DFT (PBEsol) predicts that CsTiBr₃ [P6₃/mmc] (biaxial ε_∥ = +1%, (0001) plane) has a cell volume per atom of 30.4 Å3/atom. In the lab, unstrained CsTiBr3 (P63/mmc) shows a volume of 32.27 Å³/atom (diffraction).

DFT (PBEsol) gives Hf₃N₄ [Fd3̄m] a cell volume per atom of 13.0 Å3/atom. Experimentally, Hf3N4 (I-43d) has a volume of 10.75 Å³/atom (diffraction).

PET-MAD-S 1.6 (machine-learned potential) gives ordered In₀.₂₅Ga₀.₇₅P [Cm] (biaxial ε_∥ = +2.4%, (100) plane) a cell volume per atom of 22.3 Å3/atom.

PET-OMat-S (machine-learned potential) gives Ag₂CdHgAs₂S₆ [P1] a cell volume per atom of 23.6 Å3/atom.

PET-OMat-S (machine-learned potential) predicts that Rb₄ZrSe₄ [P4̄3m] (biaxial ε_∥ = +1%, (110) plane) has a cell volume per atom of 39.9 Å3/atom.

PET-OMAD-S+D3(BJ) (machine-learned potential) predicts that Ga₄NPAs₂ [Ama2] has a cell volume per atom of 18.1 Å3/atom.

PET-OMat-S (machine-learned potential) gives ordered NiGe₀.₅Si₀.₅ [Pmn2₁] (biaxial ε_∥ = +2%, (001) plane) a cell volume per atom of 13.1 Å3/atom.

DFT (PBEsol) gives CuPdCo4Pt2 [P2/m] a cell volume per atom of 12.5 Å3/atom.

DFT (PBEsol) predicts that Y₂Ni₈GaAl [Cmmm] has a cell volume per atom of 13.6 Å3/atom.

DFT (PBE) gives La₂CuAl [P4/mmm] (-1.5% [001] uniaxial strain) a cell volume per atom of 25.9 Å3/atom.

r2SCAN meta-GGA gives MnSiN2 [Pna21] (spins alternating (001) planes) a cell volume per atom of 10.8 Å3/atom. Measurements on MnSiN2 (Pna21) find a volume of 10.83 Å³/atom (diffraction).

SevenNet-l3i5 (machine-learned potential) gives NaYPb₂O₆ [P4/mmm] a cell volume per atom of 15.0 Å3/atom.

DFT (PBE) gives ordered In₀.₅Al₀.₅P [P4̄m2] a cell volume per atom of 23.4 Å3/atom.

PET-OMAD-S (machine-learned potential) gives GeSi2N4 [Pm] (+2.4% biaxial strain in the (100) plane) a cell volume per atom of 11.4 Å3/atom.

DFT (PBEsol) predicts that Pb₂ZrTiO₆ [Pmm2] (biaxial ε_∥ = +1%, (001) plane) has a cell volume per atom of 13.7 Å3/atom.

PW91 gives Ba₂SrTi₃O₉ [Cmmm] a cell volume per atom of 12.8 Å3/atom.